Computed values

When the trigonal Ni-Cu-In compound NiCuIn (11-20) surface (P3m1) (4.3 Å thick film) is calculated with GGA-PBE, the work function is 4.39 eV.
When the orthorhombic Ta-W-Mo compound TaWMo (010) surface (Fmm2) (9.2 Å thick film) is calculated with GGA-PBE, the work function is 4.65 eV.
We ran r²SCAN on the monoclinic TaNb3AsP3 (010) surface (Cm) (8.4 Å thick film) and found that its work function is 4.71 eV.
When a sheet of Fe2PBr (P4mm) (1 layer) is calculated with LDA (remark: doubtful), the work function is 5.66 eV.
We ran HSE03 on the orthorhombic ruthenium palladium germanide RuPdGe2 (010) surface (Pmn2_1) (17.4 Å thick film) and found that its work function is 4.82 eV.
We ran GGA-PBE on the alpha-molybdenum digermanide (001) surface (17.1 Å thick film) and found that its work function is 3.93 eV.
We ran GGA-PBE on the (010) surface of WPtNi (Imm2) (7.5 Å film) and found that its work function is 4.86 eV.
When the trigonal tantalum molybdenum nitride TaMoN2 (10-10) surface (P-3m1) (9.9 Å thick film) is calculated with GGA-PBE, the work function is 4.27 eV.
When the trigonal Al3BiAsSb (11-20) surface (P3m1) (6.4 Å thick film) is calculated with GGA-PBEsol (remark: doubtful), the work function is 4.90 eV.
We ran GGA-PBE on the orthorhombic TaNb2CN2 (001) surface (Immm) (18.9 Å thick film) and found that its work function is 3.43 eV.
When the (010) surface of HfTiSi2 (Pmc21) (15.3 Å film) is calculated with GGA-PBEsol, the work function is 3.98 eV.
When the orthorhombic palladium nickel silicide PdNiSi2 (010) surface (Pmmn) (6.6 Å thick film) is calculated with GGA-PBEsol, the work function is 4.85 eV.
We ran r²SCAN on the (010) surface of ZrTiW2N2 (Amm2) (10.6 Å film) (remark: doubtful: the cells may differ in a second way, such as a distortion that only some of them made, so their differences needn't come from the stated change) and found that its work function is 4.28 eV.
Experimentally, In (phase not stated) has a work function of 4.12 eV (polycrystal or average over low-index faces). We ran LDA on the (110) face of cubic indium (In) (Im-3m) (10.5 Å thick film) and found that its work function is 4.12 eV.
In the lab, Pt2Si (I4/mmm) shows a work function of 5.6 eV (approximate mid-value of reported values). When the hexagonal diplatinum silicide (10-10) surface (5.6 Å thick film) is calculated with GGA-PBEsol, the work function is 5.23 eV.
Experimentally, MoN (phase not stated) has a work function of 5.33 eV (capacitor top electrode material). We ran GGA-PBE on the (10-10) surface of MoN (P63/mmc) (7.4 Å film) and found that its work function is 4.45 eV.
We ran GGA-PBEsol on the alpha-nickel(II) sulfide (11-20) surface (6.8 Å thick film) and found that its work function is 5.00 eV.
We ran PBE+D3(BJ) on a sheet of TaWSe4 (C2/m) (1 layer) and found that its work function is 5.27 eV.
When the orthorhombic iridium nickel silicide IrNiSi2 (100) surface (Pmn2_1) (3.5 Å thick film) is calculated with vdW-DF-C09, the work function is 4.57 eV.
When the hexagonal diamond tin (0001) surface (P6_3/mmc) (15.4 Å thick hydrogen-passivated film) is calculated with GGA-PBE, the work function is 4.52 eV.
When the NaTl-type LiZn (111) surface (Fd-3m) (7.1 Å thick film) is calculated with GGA-PBE, the work function is 2.90 eV.
We ran LDA on the rhombohedral nickel gold aluminum antimonide Ni2AuAlSb2 (11-20) surface (R3m) (4.2 Å thick film) and found that its work function is 4.68 eV.
When the rhombohedral Ni-Al compound NiAl4 (10-11) surface (R-3m) (4.9 Å thick film) is calculated with LDA, the work function is 4.30 eV.
We ran vdW-DF-cx on a Pb substitutional on In (PbIn) (next to 1 S and 3 Se) in a sheet of In2SSe2 (Pb doping level: 25%) (remark: doubtful) and found that its work function is 6.01 eV.
In the lab, V2O3 (R-3c) shows a work function of 4.9 eV (photoemission spectroscopy). We ran GGA-PBEsol on the (0001) surface of corundum V2O3 (R-3c) (9.5 Å film) and found that its work function is 3.32 eV.
We ran GGA-PBE on the orthorhombic Ni-Sn compound Ni3Sn (100) surface (Pmmn) (10.5 Å thick film) and found that its work function is 4.83 eV.
In experiments on C (graphene, P63/mmc), the work function is 4.34 eV (monolayer, film). We ran rev-vdW-DF2 on a 2D sheet of rhombohedral carbon (C) (R-3m) (4-layer stack) (remark: doubtful) and found that its work function is 4.44 eV.
When the fluorite-type platinum dialuminide (111) surface (6.8 Å thick film) is calculated with revPBE, the work function is 3.89 eV.
We ran GGA-PBE on a P substitutional on Se (PSe) (next to 3 Sb) in a sheet of InSbSe3 (P doping level: 16.7%) (remark: doubtful) and found that its work function is 5.91 eV.
We ran GGA-PBEsol on the (111) surface of AuGa2 (Fm-3m) (14.3 Å film) and found that its work function is 4.30 eV.
We ran r²SCAN on the (100) surface of AuTlSe2 (I-4m2) (5.5 Å film) and found that its work function is 5.04 eV.
We ran GGA-PBE on a thin (0001)-oriented layer of silver (Ag) (~7 Å thick, outermost Ag replaced by Ni) and found that its work function is 4.71 eV.